According to DFT (r2SCAN), hcp Cd (P63/mmc, no. 194) has a volume per atom of 21.9 Å3/atom. When Cd (P63/mmc) is measured, the volume is 21.59 Å³/atom (diffraction).
According to MACE-MPA-0 (machine-learned potential), Sn2SiGeTe8 (Pmmm, no. 47) (remark: doubtful: it relaxed to a cell whose proportions differ from the given one's by over 8%) has a volume per atom of 33.1 Å3/atom.
At the DFT (PBEsol) level, Sn2NbTiO6 (I4mm, no. 107) (+1.5% biaxial strain in the (001) plane) shows a volume per atom of 13.0 Å3/atom.
According to PET-OMat-S (machine-learned potential), hexagonal Ta2N (P-31m, no. 162) has a volume per atom of 13.5 Å3/atom.